| crystal | symmetry | case | method | remark | result | lab value |
|---|---|---|---|---|---|---|
| Ge6NbV2 | No. 21 | -2.25% biaxial strain in the (010) plane | SevenNet-0 (machine-learned potential) | - | V/N 15.3 A^3/atom | - |
| CdHgMgS3 | No. 20 | - | B3PW91 | doubtful: it includes the strain energy of another functional's geometry | ΔE relative to the Imm2 configuration -0.273 meV/atom | - |
| Fe4Ni5 | I4/mmm | - | r2SCAN meta-GGA | doubtful: the cell is unstable against strain in DFT | C11 -61.96 GPa; C12 487.5 GPa; C13 166.7 GPa; C33 225.7 GPa; C44 98.15 GPa | - |
| CMn6N2 | No. 162 | - | r2SCAN meta-GGA | - | magnetic moment 1.69 μB/atom | - |
| In2Al3N5 | C2/m | +2% biaxial strain in the (001) plane | r2SCAN meta-GGA | - | m_h* (harmonic average over directions) 0.601 m_e; strain energy 9.535 meV/atom; ⟨σ_∥⟩ (tension positive) 7.493 GPa | - |
| Fe4Mn5Ru | No. 123 | - | r2SCAN meta-GGA | doubtful | magnetic moment 2.45 μB/atom | - |
| As2CoRh | No. 164 | - | r2SCAN meta-GGA | - | formation energy per atom -0.32 eV/atom | - |
| La2MgO6Si | No. 148 | - | HSE06 hybrid DFT | - | a-axis lattice constant 5.390 Å; cell length c 13.09 Å; crystallographic density D_x 6.446 g/cm3; average nearest-neighbor distance 1.953 Å; shortest La nearest-neighbour distance 2.474 Å; distance from lanthanum to the furthest atom in its first coordination sphere 2.921 Å | - |
| ScNi2Pt2Au | Imm2 | +1.6% biaxial strain in the (001) plane | r2SCAN meta-GGA | - | DOS near E_F (about ±0.2 eV) 0.744 states/eV per atom; strain energy 6.202 meV/atom; ⟨σ_∥⟩ (tension positive) 4.127 GPa | - |
| Fe2Pd7 | No. 69 | no spin | DFT (PBEsol) | - | DOS near E_F (about ±0.4 eV) 1.925 states/eV per atom | - |
| chalcopyrite AgAlTe2 | - | +3% biaxial strain in the (100) plane, other dimensions held | r2SCAN-L | - | m_h* (harmonic average over directions) 0.340 m_e | - |
| Co2Pd6Ni | Fmmm | +0.75% biaxial strain in the (001) plane | DFT (PBEsol) | - | magnetic moment 0.75 μB/atom | - |
| CoNi2Zn | P4mm | - | MACE-MPA-0 (machine-learned potential) | - | C44 112.5 GPa; Poisson's ratio (Hill) 0.312; polycrystalline longitudinal sound velocity 5.623 km/s; polycrystalline shear wave velocity 2.940 km/s; elastic Debye temperature θ_D 433.1 K | - |
| N6Nb3Ta5 | No. 12 | - | BEEF-vdW | - | DOS near E_F (about ±0.4 eV) 0.364 states/eV per atom | - |
| CoO2Pt | No. 166 | +2.25% shear strain between [1-100] and [0001] | MACE-MPA-0 (machine-learned potential) | - | strain energy 0.894 meV/atom; shear stress 1.178 GPa | - |
| AuCu3 | No. 25 | - | OFR2 | - | V/N 13.0 A^3/atom | AuCu3 (Pm-3m): volume = 13.08 Å³/atom (diffraction) |